Computed values

SnGe (space group P6_3mc), under uniaxial strain of -2.4% in the [0001] direction | DFT-LDA (remark: without LO-TO splitting) | highest zone-center phonon: 244 cm-1
SrCaTi2O6 (space group I-42m), sheared by +3% between the [100] and [001] axes | vdW-DF2 | electron effective mass: 0.82 m_e
Na2Te (space group Fm-3m), +2.4% uniaxial strain along [111], other dimensions held | MACE-MPA-0+D3(BJ) (machine-learned potential) | energy relative to the unstrained cell: 2.146 meV/atom | uniaxial stress, positive in tension: 0.925 GPa
FeCrSi2 (space group P2_1), under uniaxial strain of -1.5% in the [100] direction | DFT (PBEsol) | density of states within about 0.2 eV of the Fermi level: 0.916 states/eV per atom | spin polarisation near the Fermi level: 6.34 % | largest spin moment on one atom: 0.340 μB | energy relative to the unstrained cell: 2.344 meV/atom | uniaxial stress, positive in tension: -4.581 GPa
MnZnTe2 (space group P-6m2) | DFT (PBE) | formation energy: -0.08 eV/atom
Sn2ScTaO6 (space group P4/mmm) | DFT (PBEsol) | formation energy: -2.32 eV/atom
MnFe2 (space group P-3m1), ε_biax = -1.5% in the (0001) plane | DFT (PBEsol) | density of states within about 0.2 eV of the Fermi level: 1.526 states/eV per atom | mean Fermi velocity: 3.113 10⁵ m/s
Li6O2ClBr (space group P4/mmm), ε_biax = +2% in the (001) plane | HSE06@PBE | calculated smallest direct gap: 6.120 eV
In2PAs (space group Cm), +0.8% biaxial strain in the (001) plane | GFN1-xTB (tight binding) | energy relative to the unstrained cell: 1.064 meV/atom | mean in-plane stress, positive in tension: 0.776 GPa
Cs2AgInCl6 double perovskite, ε_biax = +4.5% in the (001) plane | DFT (PBEsol) | volume: 29.6 Å³/atom [measured: unstrained Cs2AgInCl6 (Fm-3m): volume = 28.68 Å³/atom (213 K, diffraction)]
Cu3Mg (space group P-3m1), at 2 gigapascals | DFT-LDA | density of states within about 0.2 eV of the Fermi level: 0.299 states/eV per atom | mean Fermi velocity: 9.551 10⁵ m/s
Zr4CoIr3Sb4 (space group P-43m) | MACE-MPA-0 (machine-learned potential) (remark: without LO-TO splitting) | highest zone-center phonon: 221 cm-1
zinc-blende BP (space group F-43m), (111) biaxial strain, ε_∥ = -4.5%, ε_⊥ = 0 | DFT (PBE) | energy relative to the unstrained cell: 73.67 meV/atom | mean in-plane stress, positive in tension: -24.62 GPa
La2Ti2O7 (space group Cmc21), -1.5% biaxial strain in the (001) plane | DFT (PBE) (remark: doubtful) | electron effective mass: 2.34 m_e
Y2TaNbO8 (space group C2), under uniaxial strain of +1.5% in the [001] direction | DFT (PBEsol) | hole mass (harmonic mean over directions): 1.710 m_e | energy relative to the unstrained cell: 2.079 meV/atom | uniaxial stress, positive in tension: 3.689 GPa
NaV2O4 (space group Fd-3m) | r2SCAN meta-GGA | largest spin moment on one atom: 1.479 μB
TiC (space group P63mc) | DFT (PBE) | density of states within about 0.2 eV of the Fermi level: 0.125 states/eV per atom
L11 CoPt (space group R-3m), -4.5% uniaxial deformation along [0001], cell otherwise fixed | DFT (PBEsol) | magnetic moment: 1.03 μB/atom [measured: unstrained CoPt (tetragonal, P4/mmm): saturation moment per atom = 1.18 μB (low temperature)]
wurtzite GaAs (space group P6_3mc), under uniaxial strain of -0.75% in the [0001] direction | WC | calculated smallest direct gap: 0.329 eV [measured: unstrained GaAs (F-43m): band gap = 1.4 eV (300 K)]
SnGeSeTe (space group R3m), sheared by +3.38% between the [0001] and [1-100] axes | DFT (PBE) | energy relative to the unstrained cell: 2.596 meV/atom | shear stress: 0.889 GPa
Pb5C3Ge2 (space group Imm2) | r2SCAN meta-GGA | density of states within about 0.2 eV of the Fermi level: 0.116 states/eV per atom
BiNbSe4 (space group P-6m2), ε_biax = -2.4% in the (0001) plane | PBE+D3(BJ) | lattice constant a: 3.480 Å | lattice constant c: 13.32 Å | density: 7.340 g/cm³ | mean distance to the nearest neighbour: 2.747 Å | shortest distance from Se to its first shell of neighbours: 2.607 Å | longest distance from Se to its first shell of neighbours: 2.886 Å
Cd3Hg3Zn2Se8 (space group Cmm2), ε_biax = +2.4% in the (001) plane | Stillinger-Weber (force field) | lowest optical phonon at the zone centre (negative if imaginary): 52.20 cm⁻¹
AlBNP (space group P-6m2), under uniaxial strain of +1% in the [11-20] direction | RPBE+D3 | calculated smallest direct gap: 0.545 eV
15R-SiC (space group R3m), ε_biax = +1.2% in the (0001) plane | DFT-LDA | calculated band gap: 1.93 eV [measured: unstrained SiC (15R, R3m): band gap = 2.9 eV (300 K)]
PbSiGe2 (space group P3m1), -2.4% uniaxial strain along [1-100] | r2SCAN meta-GGA | calculated band gap: 0.00 eV
VWSe4, 2D form, at the lattice parameters of MoWSe4 | WC (remark: doubtful) | work function: 5.45 eV
cubic BaTiO3 (space group Pm-3m), ε_biax = +1.6% in the (001) plane | DFT (PBE) | volume: 13.4 Å³/atom [measured: unstrained BaTiO3 (Pm-3m): volume = 12.89 Å³/atom (diffraction)]
KLaHf2S6 (space group P4/mmm) | DFT (PBEsol) | formation energy: -1.64 eV/atom
SrZn2N2 (space group P2/m), -1.6% uniaxial strain along [100] | r2SCAN meta-GGA | lattice constant a: 4.008 Å | lattice constant b: 3.411 Å | lattice constant c: 5.635 Å | density: 5.546 g/cm³ | mean distance to the nearest neighbour: 2.091 Å | shortest distance from Sr to its first shell of neighbours: 2.632 Å
Fe5Co4Pd (space group P4/m), under uniaxial strain of -2.4% in the [110] direction | EAM (force field) | volume: 11.6 Å³/atom
InGaAlAs3 (space group Cm) | GFN1-xTB (tight binding) | lowest optical phonon at the zone centre (negative if imaginary): 20.46 cm⁻¹